First-principles data

| Formula | Symmetry | experiment | Method | Result |
|---|---|---|---|---|
| CaMgS2 | Cmcm | - | r2SCAN shifted to the HSE06 gap | refractive index at long wavelengths 2.11; electronic permittivity 4.45; refractive index at 589 nm 2.18; birefringence at long wavelengths 0.049; birefringence at 589 nm 0.058; Abbe number 21 |
| NaNi4(CO3)3(OH)3·3H2O | P63 | refractive index 1.69 (kambaldaite, at 589 nm, along c) | r2SCAN+U+rVV10 shifted to the HSE06 gap | refractive index at long wavelengths 1.67; electronic permittivity 2.79; refractive index at 589 nm 1.69; birefringence at long wavelengths 0.030; birefringence at 589 nm 0.033; Abbe number 50 |
| MgV2Rh3Sb3 | Cc | - | r2SCAN shifted to the HSE06 gap | refractive index at long wavelengths 4.35; electronic permittivity 18.9; refractive index at 589 nm 5.57; birefringence at long wavelengths 0.031; birefringence at 589 nm 0.315; onset of direct absorption at 1 per μm 1.43 eV |
| NaMnVO4 | Pnma | - | r2SCAN+U shifted to the HSE06 gap | refractive index at long wavelengths 2.04; electronic permittivity 4.15; refractive index at 589 nm 2.12; birefringence at long wavelengths 0.057; birefringence at 589 nm 0.067; Abbe number 15 |
| Mn2Ti3O8 | C2/m | - | r2SCAN+U shifted to the HSE06 gap | refractive index at long wavelengths 2.21; electronic permittivity 4.87; refractive index at 589 nm 2.30; birefringence at long wavelengths 0.109; birefringence at 589 nm 0.122; Abbe number 17 |
| BaCu2Ge3O9·H2O | Cmcm | - | r2SCAN shifted to the HSE06 gap | refractive index at long wavelengths 1.81; electronic permittivity 3.29; refractive index at 589 nm 1.84; birefringence at long wavelengths 0.048; birefringence at 589 nm 0.058; Abbe number 33 |
| Gd2Cl5 | P21/m | - | r2SCAN+rVV10 shifted to the HSE06 gap | refractive index at long wavelengths 2.22; electronic permittivity 4.92; refractive index at 589 nm 2.47; birefringence at long wavelengths 0.332; birefringence at 589 nm 1.016; onset of direct absorption at 1 per μm 1.50 eV |
| CsBa2Ta3O10 | P4/mmm | - | r2SCAN shifted to the HSE06 gap | refractive index at long wavelengths 1.99; electronic permittivity 3.97; refractive index at 589 nm 2.03; birefringence at long wavelengths 0.044; birefringence at 589 nm 0.041; Abbe number 34 |
| LiAgHg2Br6 | R-3 | - | r2SCAN+rVV10 shifted to the HSE06 gap | refractive index at long wavelengths 2.11; electronic permittivity 4.44; refractive index at 589 nm 2.22; birefringence at long wavelengths 0.306; birefringence at 589 nm 0.385; onset of direct absorption at 1 per μm 2.83 eV |
| TiSn4O10 | P-1 | - | r2SCAN shifted to the HSE06 gap | refractive index at long wavelengths 2.03; electronic permittivity 4.13; refractive index at 589 nm 2.08; birefringence at long wavelengths 0.125; birefringence at 589 nm 0.131; Abbe number 27 |
| V5W3O20 | P1 | - | r2SCAN+U shifted to the HSE06 gap | refractive index at long wavelengths 2.24; electronic permittivity 5.03; refractive index at 589 nm 2.41; birefringence at long wavelengths 0.169; birefringence at 589 nm 0.352; onset of direct absorption at 1 per μm 1.97 eV |
| ordered Rb0.5Na0.5At | R-3m | - | r2SCAN shifted to the HSE06 gap + SOC | refractive index at long wavelengths 1.92; electronic permittivity 3.68; refractive index at 589 nm 2.02; birefringence at long wavelengths 0.008; birefringence at 589 nm 0.010; Abbe number 10 |
| C15H20N2O2 | C2 | - | r2SCAN+rVV10 shifted to the HSE06 gap | refractive index at long wavelengths 1.71; electronic permittivity 2.91; refractive index at 589 nm 1.74; birefringence at long wavelengths 0.114; birefringence at 589 nm 0.137; Abbe number 26 |
| CsPbI2F | P4/mmm | - | r2SCAN+rVV10 shifted to the HSE06 gap | refractive index at long wavelengths 2.14; electronic permittivity 4.60; refractive index at 589 nm 2.41; birefringence at long wavelengths 0.463; birefringence at 589 nm 0.762; onset of direct absorption at 1 per μm 2.22 eV |
| TlPr(SeO4)2 | R-3 | - | r2SCAN shifted to the HSE06 gap | refractive index at long wavelengths 1.79; electronic permittivity 3.21; refractive index at 589 nm 1.82; birefringence at long wavelengths 0.015; birefringence at 589 nm 0.015; Abbe number 41 |
| C10H22N4S2 | P21/c | - | r2SCAN+rVV10 shifted to the HSE06 gap | refractive index at long wavelengths 1.67; electronic permittivity 2.79; refractive index at 589 nm 1.70; birefringence at long wavelengths 0.170; birefringence at 589 nm 0.189; Abbe number 35 |
| CaIrO3-type magnesium metagermanate | - | MgGeO3 (phase not stated): refractive index 1.755 (at 589 nm, middle principal value) | r2SCAN shifted to the HSE06 gap | refractive index at long wavelengths 1.86; electronic permittivity 3.46; refractive index at 589 nm 1.88; birefringence at long wavelengths 0.048; birefringence at 589 nm 0.048; Abbe number 54 |
| NaCu2ZrCl8 | P-1 | - | r2SCAN+rVV10 shifted to the HSE06 gap | refractive index at long wavelengths 2.12; electronic permittivity 4.50; refractive index at 589 nm 1.88; birefringence at long wavelengths 0.475; birefringence at 589 nm 0.306; onset of direct absorption at 1 per μm 1.01 eV |
| CsRbPdH2 | R3m | - | r2SCAN+rVV10 shifted to the HSE06 gap | refractive index at long wavelengths 1.91; electronic permittivity 3.63; refractive index at 589 nm 2.08; birefringence at long wavelengths 0.169; birefringence at 589 nm 0.315; Abbe number 4.7 |
| NaAgCl4 | P21/c | - | r2SCAN+rVV10 shifted to the HSE06 gap | refractive index at long wavelengths 2.26; electronic permittivity 5.09; refractive index at 589 nm 3.07; birefringence at long wavelengths 0.349; birefringence at 589 nm 0.538; onset of direct absorption at 1 per μm 2.08 eV |
| Rb2(PF6)Cl | C2/m | - | r2SCAN shifted to the HSE06 gap | refractive index at long wavelengths 1.44; electronic permittivity 2.09; refractive index at 589 nm 1.45; birefringence at long wavelengths 0.014; birefringence at 589 nm 0.015; Abbe number 73 |
| Ba2Ta2TeO10 | Pbca | - | r2SCAN shifted to the HSE06 gap | refractive index at long wavelengths 1.91; electronic permittivity 3.65; refractive index at 589 nm 1.94; birefringence at long wavelengths 0.041; birefringence at 589 nm 0.043; Abbe number 41 |
| AgMg2AlS4 | I-42m | - | r2SCAN shifted to the HSE06 gap | refractive index at long wavelengths 2.11; electronic permittivity 4.44; refractive index at 589 nm 2.18; birefringence at long wavelengths 0.037; birefringence at 589 nm 0.044; Abbe number 21 |
| IrSbAs | P21/c | - | r2SCAN shifted to the HSE06 gap | refractive index at long wavelengths 4.17; electronic permittivity 17.3; refractive index at 589 nm 4.88; birefringence at long wavelengths 0.289; birefringence at 589 nm 0.283; onset of direct absorption at 1 per μm 1.48 eV |
| 8H-silicon carbide | - | SiC (8-layer polytype, P63mc): size of the birefringence 0.0377 (doped, at 584 nm, interference fringes in a prism); SiC (phase not stated): refractive index 2.55, electronic permittivity 6.6 | r2SCAN shifted to the HSE06 gap | refractive index at long wavelengths 2.50; electronic permittivity 6.23; refractive index at 589 nm 2.57; birefringence at long wavelengths 0.027; birefringence at 589 nm 0.033; Abbe number 31 |
| Al5P3S3 | Pmm2 | - | r2SCAN shifted to the HSE06 gap | refractive index at long wavelengths 2.41; electronic permittivity 5.79; refractive index at 589 nm 2.52; birefringence at long wavelengths 0.009; birefringence at 589 nm 0.011; onset of direct absorption at 1 per μm 3.97 eV |
| NiAu2InO6 | C2/c | - | r2SCAN+U shifted to the HSE06 gap | refractive index at long wavelengths 2.57; electronic permittivity 6.63; refractive index at 589 nm 2.85; birefringence at long wavelengths 0.581; birefringence at 589 nm 0.692; onset of direct absorption at 1 per μm 2.26 eV |
| CdNpF6 | R-3 | - | r2SCAN shifted to the HSE06 gap | refractive index at long wavelengths 1.49; electronic permittivity 2.21; refractive index at 589 nm 1.50; birefringence at long wavelengths 0.012; birefringence at 589 nm 0.012; Abbe number 70 |
| Ra2BiI | R-3m | - | r2SCAN shifted to the HSE06 gap + SOC | refractive index at long wavelengths 2.65; electronic permittivity 7.04; refractive index at 589 nm 2.68; birefringence at long wavelengths 0.058; birefringence at 589 nm 0.428; onset of direct absorption at 1 per μm 1.09 eV |
| Zn3SbI3 | Pm | - | r2SCAN+rVV10 shifted to the HSE06 gap | refractive index at long wavelengths 2.41; electronic permittivity 5.82; refractive index at 589 nm 2.63; birefringence at long wavelengths 0.015; birefringence at 589 nm 0.065; onset of direct absorption at 1 per μm 2.53 eV |
| Sr2Zr7O16 | R-3 | - | r2SCAN shifted to the HSE06 gap | refractive index at long wavelengths 2.04; electronic permittivity 4.15; refractive index at 589 nm 2.07; birefringence at long wavelengths 0.044; birefringence at 589 nm 0.048; Abbe number 41 |
| K3Rh3NpS8 | R-3m | - | r2SCAN shifted to the HSE06 gap | refractive index at long wavelengths 2.66; electronic permittivity 7.07; refractive index at 589 nm 2.97; birefringence at long wavelengths 0.402; birefringence at 589 nm 0.612; onset of direct absorption at 1 per μm 2.27 eV |